Simulation summary

Task: estimate the r2SCAN+D3(BJ) result for Bi2Sb4SeTe8 (Cm).
Answer: atomic volume 32.9 Å³ per atom

Task: estimate the MEAM (force field) result for ZrAg2 (I4/mmm) (remark: doubtful: it relaxed to a cell whose proportions differ from the given one's by over 8%).
Answer: atomic volume 18.9 Å³ per atom

Q: What does PET-OMat-S (machine-learned potential) give for BAl3Sb2As2 (Cmm2)?
A: The atomic volume is 23.9 Å³ per atom.

Q: What does HSE06 hybrid DFT give for K5AuCl4 (C2/m)?
A: The atomic volume is 33.5 Å³ per atom.

Q: What does DFT (PBEsol) give for Ta2TiCr3P3 (Amm2)?
A: The atomic volume is 12.8 Å³ per atom.

Task: estimate the PET-OMAD-S (machine-learned potential) result for Cu6BiSbSe8 (Amm2).
Answer: atomic volume 22.5 Å³ per atom

Task: estimate the r2SCAN meta-GGA result for Ti3Ru2Cu (P4/mmm).
Answer: atomic volume 14.4 Å³ per atom

Q: What does r2SCAN-L give for Li2BaP2 (Fmmm)?
A: The atomic volume is 19.7 Å³ per atom.

Q: What does DFT (PBEsol) give for YNi2Cu (R-3m)?
A: The atomic volume is 15.6 Å³ per atom.

When CaNb2O6 (Pbcn) is measured, the volume is 12.41 Å³/atom (diffraction).
Q: What does DFT (PBEsol) give for CaNb2O6 (P-31m)?
A: The atomic volume is 13.1 Å³ per atom.

Q: What does r2SCAN+D3(BJ) give for SrMgZn2F8 (Cmmm)?
A: The atomic volume is 12.9 Å³ per atom.

Task: estimate the DFT (PBEsol) result for Cr3Fe2Al6 (Immm).
Answer: atomic volume 13.7 Å³ per atom

Task: estimate the N12 result for Hf2S (P-3m1).
Answer: atomic volume 18.5 Å³ per atom

Task: estimate the PET-OMAD-S (machine-learned potential) result for ordered K0.5Na0.5GeAs (P3m1).
Answer: atomic volume 25.0 Å³ per atom

Q: What does r2SCAN meta-GGA give for Zr5ScSn2 (I4/mmm)?
A: The atomic volume is 22.3 Å³ per atom.

Task: estimate the DFT (PBEsol) result for ordered NaCdAs0.75P0.25 (P-43m).
Answer: atomic volume 22.5 Å³ per atom

Q: What does GFN1-xTB (tight binding) give for PbBi2Te2Se2 (P2/m)?
A: The atomic volume is 27.9 Å³ per atom.

Q: What does r2SCAN meta-GGA give for Ga3Al2AsNP3 (C2221)?
A: The atomic volume is 18.4 Å³ per atom.

Q: What does DFT (PBEsol) give for RbScGeBr6 (P312)?
A: The atomic volume is 35.7 Å³ per atom.

Q: What does TM give for Sc3Se (Cmcm)?
A: The atomic volume is 21.0 Å³ per atom.

Task: estimate the EAM (force field) result for Mg2Pd5Al (Pbam) (remark: doubtful: it relaxed to a cell whose proportions differ from the given one's by over 8%).
Answer: atomic volume 16.3 Å³ per atom

Q: What does DFT (PBEsol) give for ZrTi2Ni4Si4 (Immm)?
A: The atomic volume is 13.0 Å³ per atom.

Task: estimate the r2SCAN meta-GGA result for TaW6 (R-3).
Answer: atomic volume 16.2 Å³ per atom

When Li2CN2 (I4/mmm) is measured, the volume is 11.78 Å³/atom (diffraction).
Task: estimate the DFT (PBEsol) result for Li2CN2 (I4/mmm).
Answer: atomic volume 11.6 Å³ per atom